First-principles data

When a Cr atom occupying a Mn lattice site in Mg1 Mn1 O2 (C2/m) (substituted fraction x = 1/8) is calculated with r²SCAN, the maximum spin magnetic moment on a single atom is 4.475 μB.
When CrBO₃ (chromium borate) (R3̄c) is calculated with LDA+U, the maximum spin magnetic moment on a single atom is 2.490 μB.
In experiments on unstrained CoF2 (rutile, P42/mnm), the ordered moment is 2.57 μB (powder, for Co, neutron diffraction). We ran GGA-PBE on rutile cobalt(II) fluoride (-1.6% biaxial strain in the (001) plane) and found that its maximum spin magnetic moment on a single atom is 2.796 μB.
When a neutral native Sn interstitial in Se4 Sn1 Ti1 (P3m1) (periodic cell with 24 atoms) is calculated with PW91, the maximum spin magnetic moment on a single atom is 0.008 μB.
When a neutral N vacancy in Ge3N4 (I-43d) (28-atom cell) is calculated with GGA-PBE, the maximum spin magnetic moment on a single atom is 0.067 μB.
When the (101) facet of As2 Ba1 Co2 (I4/mmm) (slab thickness = 7.4 Å) is calculated with GGA-PBEsol, the maximum spin magnetic moment on a single atom is 0.001 μB.
When the (100) facet of Nb1 O4 V1 (I4̄m2) (slab thickness = 5.8 Å) is calculated with GGA-PBEsol, the maximum spin magnetic moment on a single atom is 1.479 μB.
We ran r²SCAN on Cr substituting for Co in Cu2CoSnS4 (I-42m) (1 in 4) (remark: doubtful) and found that its maximum spin magnetic moment on a single atom is 3.289 μB.
We ran GGA-PBE on ZnCr₂O₄ (zinc chromite) (I4₁/amd) and found that its maximum spin magnetic moment on a single atom is 2.941 μB.
When a Ti atom occupying a Ga lattice site (site 3 of 3) in ordered Ga₀.₅Al₀.₅As (P3m1) (substituted fraction x = 1/9) is calculated with GGA-PBEsol, the maximum spin magnetic moment on a single atom is 0.611 μB.
When O substituting for F (1-fold site) in SnF4 (I4/mmm) (under +0.8% of biaxial strain in the (001) plane, 5% O) is calculated with DFT-LDA (remark: doubtful: differences from other cells or methods may come from unequal k-meshes, smearings or other settings), the maximum spin magnetic moment on a single atom is 0.872 μB.
We ran DFT-LDA on a neutral Ga-on-P antisite in Al3 As2 Ga1 P1 Sb1 (Pm) (periodic cell with 32 atoms) and found that its maximum spin magnetic moment on a single atom is 0.022 μB.
We ran WC on a two-dimensional crystal of Br6 Cr1 V1 and found that its maximum spin magnetic moment on a single atom is 2.855 μB.
We ran DFT-LDA on a two-dimensional crystal of CrPS₄ (chromium thiophosphate) (C2/m) (1 monolayer) and found that its maximum spin magnetic moment on a single atom is 2.896 μB.
We ran GGA-PBE on a neutral vacant Zn site in ZnSnN₂ (zinc tin nitride) (R3m) (periodic cell with 28 atoms) and found that its maximum spin magnetic moment on a single atom is 0.320 μB.
When a N atom occupying an O lattice site (site 4 of 8) in ordered Ta₁.₅Nb₀.₅O₅ (Cm) (10% N-doped) is calculated with GGA-PBE (remark: doubtful), the maximum spin magnetic moment on a single atom is 0.464 μB.
When a neutral vacant Zn site (next to 1 Se and 3 Te) in ordered ZnSe₀.₅Te₀.₅ (R3m) (periodic cell with 28 atoms) is calculated with DFT-LDA, the maximum spin magnetic moment on a single atom is 0.000 μB.
In the lab, NiTiO3 (R-3) shows an ordered moment of 2.25 μB (for Ni). When ilmenite NiTiO3 (R-3) is calculated with HSE03 (remark: not the ground state), the maximum spin magnetic moment on a single atom is 1.699 μB.
We ran DFT-LDA on a neutral Al vacancy in MgAl2O4 spinel (Fd-3m) (28-atom cell) and found that its maximum spin magnetic moment on a single atom is 0.385 μB.
We ran vdW-DF-C09 on the (100) facet of Al1 F5 Fe1 (Immm) (slab thickness = 5.4 Å) and found that its maximum spin magnetic moment on a single atom is 3.725 μB.
We ran DFT-LDA on the (001) facet of Cl3 Fe1 K1 (Pnma) (slab thickness = 14.2 Å) and found that its maximum spin magnetic moment on a single atom is 3.472 μB.
When the (112̄0) facet of α-sodium ferrite (slab thickness = 6.1 Å) is calculated with r²SCAN (remark: not the ground state), the maximum spin magnetic moment on a single atom is 2.442 μB.
When V substituting for Ti (site 1 of 3) in ZrTi3O8 (Pm) (1 in 6) is calculated with GGA-PBEsol (remark: doubtful), the maximum spin magnetic moment on a single atom is 0.860 μB.
We ran r²SCAN+rVV10 on a two-dimensional crystal of Fe1 I6 Ti1 (R3) (2 layers thick) and found that its maximum spin magnetic moment on a single atom is 3.576 μB.
In the lab, NiPS3 (C2/m) shows an ordered moment of 1.05 μB (for Ni, by neutron diffraction). When NiPS3 (C2/m) is calculated with DFT-LDA, the maximum spin magnetic moment on a single atom is 0.953 μB.
When a two-dimensional crystal of Cr2 Ge1 Si1 Te6 (R3) (3 layers thick) is calculated with PBE+D3(BJ), the maximum spin magnetic moment on a single atom is 2.974 μB.
We ran r²SCAN on Al1 Hf11 N16 (P4̄m2) and found that its maximum spin magnetic moment on a single atom is 0.042 μB.
In experiments on Fe2 O12 S3 (monoclinic, P21/c), the ordered moment is 4.52 μB (for Fe, neutron diffraction). When Fe2 O12 S3 (R3̄) is calculated with GGA-PBE, the maximum spin magnetic moment on a single atom is 4.040 μB.
We ran r²SCAN on La1 O6 Ru1 Sc2 (R3) and found that its maximum spin magnetic moment on a single atom is 0.632 μB.
When the (11-20) surface of Cd2Mn3Te5 (R3m) (9.0 Å film) is calculated with GGA-PBE (remark: not the ground state), the maximum spin magnetic moment on a single atom is 4.610 μB.
When Al1 Li2 O4 V1 (P2/m) is calculated with PBEsol+U, the maximum spin magnetic moment on a single atom is 1.814 μB.
When Y3TiO6 (R3) is calculated with GGA-PBEsol, the maximum spin magnetic moment on a single atom is 0.740 μB.